Computed values

Formula & Symmetry & measured & Functional & Calculated band-gap energy [eV] \\
\hline
LiAlTe₂ & I4̄2d & - & DD-r2SCANH with spin-orbit coupling & 3.35 \\
Li2GeO3 & Cmc21 & optical gap 6.0 eV & evGW0 & 7.49 \\
Cd₂ScSbO₆ & R3̄ & - & DFT-HSE06 & 3.68 \\
Cs₂ZrF₆ & P3̄m1 & - & DFT-HSE06 & 9.18 \\
SrFeAsH & P4/nmm & - & DFT-HSE06 & 1.07 \\
GeH & P6₃/mmc & - & HSE06+D3 & 1.92 \\
BaHgO₂ & P6₃22 & - & DFT-HSE06 & 3.80 \\
LiLuTi₂O₆ & R3 & - & DFT-HSE06 & 5.40 \\
Zn(BH4)2 & I4122 & - & DFT-HSE06 & 6.23 \\
Zn₂Sn₂SbP₃ & Pmm2 & - & DFT-HSE06 & 0.49 \\
CaCuAs & P6₃/mmc & - & r2SCAN+rVV10 & 0.10 \\
AsTeI & R3m & - & r2SCAN+rVV10 & 1.17 \\